Computed values

When Pa₂GeS (#166) (compare: elements) is calculated with DFT (PBEsol), the volume in PBEsol is 22.07 Å³ per atom and the formation energy in PBEsol is -1.077 eV per atom. When Ba₃TeS₂ (#62) (compare: mixture) is calculated with DFT (PBEsol), the volume in PBEsol is 34.92 Å³ per atom and the formation energy in PBEsol is -1.994 eV per atom. We ran DFT (PBEsol) on Ni3Pt4 (I4/mmm) (compare: mixture) and found that its volume in PBEsol is 13.16 Å³ per atom, its formation energy in PBEsol is -0.077 eV per atom and its largest moment on an atom in PBEsol is 0.75 μB. When Zr₄IrSi₄ (#12) (compare: mixture) is calculated with DFT (PBEsol), the volume in PBEsol is 16.82 Å³ per atom and the formation energy in PBEsol is -1.071 eV per atom. When MnNi₂ (#139) (compare: mixture) is calculated with DFT (PBEsol), the volume in PBEsol is 10.74 Å³ per atom, the formation energy in PBEsol is -0.050 eV per atom and the largest moment on an atom in PBEsol is 2.64 μB. We ran DFT (PBEsol) on CuNiF7 (P-1) (compare: mixture) and found that its volume in PBEsol is 13.36 Å³ per atom, its formation energy in PBEsol is -1.294 eV per atom and its largest moment on an atom in PBEsol is 0.93 μB. When marshite (CuI) (compare: mixture) is calculated with DFT (PBEsol), the volume in PBEsol is 26.21 Å³ per atom and the formation energy in PBEsol is -0.114 eV per atom. In the lab, it shows a volume of 29.08 Å³/atom (diffraction) and a formation enthalpy of -67.8 kJ/mol, or -0.351 eV/atom (marshite, 298 K). When Ca₁₁La₃Sm₂O₁₄ (#99) (compare: mixture) is calculated with DFT (PBEsol) (remark: 4f levels left out), the volume in PBEsol is 15.27 Å³ per atom and the formation energy in PBEsol is -2.788 eV per atom. When AlSi₄C₄N (#156) (compare: mixture) is calculated with DFT (PBEsol), the volume in PBEsol is 10.38 Å³ per atom and the formation energy in PBEsol is -0.480 eV per atom. When Ta₂NiH₃ (#9) (compare: mixture) is calculated with DFT (PBEsol), the volume in PBEsol is 8.68 Å³ per atom and the formation energy in PBEsol is -0.258 eV per atom. When ScNi₄Be₈ (#139) (compare: mixture) is calculated with DFT (PBEsol), the volume in PBEsol is 9.44 Å³ per atom and the formation energy in PBEsol is -0.353 eV per atom. We ran DFT (PBEsol) on Sc₂S₃ (#148) (compare: structure) and found that its volume in PBEsol is 21.05 Å³ per atom and its formation energy in PBEsol is -1.952 eV per atom. In the lab, Sc2S3 (Fddd) shows a formation enthalpy of -1171.5 kJ/mol (298 K). We ran DFT (PBEsol) on Ra₂BaWO₆ (#225) (compare: elements) and found that its volume in PBEsol is 17.35 Å³ per atom and its formation energy in PBEsol is -2.647 eV per atom. We ran DFT (PBEsol) on Os₃CuAl₆ (#123) (compare: mixture) and found that its volume in PBEsol is 13.56 Å³ per atom and its formation energy in PBEsol is -0.455 eV per atom. When Fe(SCN)₂ (#12) (compare: mixture) is calculated with DFT (PBEsol), the volume in PBEsol is 14.54 Å³ per atom and the formation energy in PBEsol is 0.133 eV per atom. When PrCo₂As₂ (#139) (compare: mixture) is calculated with DFT (PBEsol) (remark: 4f levels left out), the volume in PBEsol is 16.22 Å³ per atom and the formation energy in PBEsol is -0.770 eV per atom.